{"formula": "CaCdO2", "sg": "#129", "case": "(4+4) SL", "xc": "HSE06", "computed Eg [eV]": 1.92, "lab value": "Cd0.5Ca0.5O (alloy, Fm-3m): optical gap = 2.83 eV"}
{"formula": "rhodium silicide", "sg": "#62", "xc": "SCAN", "remark": "doubtful: it includes the strain energy of another functional's geometry", "E_form [eV/atom]": -0.90, "lab value": "RhSi (P213): formation enthalpy = -122.17 kJ/mol"}
{"formula": "IrSiP", "sg": "#31", "xc": "PET-OMAD-S (machine-learned potential)", "elastic Debye temperature θD [K]": 483.8}
{"formula": "Hf4Ir3Rh3", "sg": "Cmme", "case": "2 + 2 superlattice", "xc": "r2SCAN", "computed Eg [eV]": 0.00}
{"formula": "LiCuGeSe3", "sg": "#1", "case": "(2+2) SL", "xc": "PET-OMAD-S (machine-learned potential)", "volume per atom [Å³ per atom]": 21.9}
{"formula": "KAgBr2", "sg": "#47", "case": "(3+3) SL", "xc": "LDA", "remark": "doubtful", "harmonic average of the effective mass of holes over crystal directions [m_0]": 1.736}
{"formula": "TiCuAu", "sg": "#191", "case": "(1+1) SL", "xc": "LAK", "near-Fermi-level density of states (DOS, window half-width ≈ 0.4 eV) [states/eV per atom]": 0.669}
{"formula": "Hf4CN2", "sg": "#119", "xc": "PET-MAD-S 1.6 (machine-learned potential)", "incompressibility [GPa]": 192}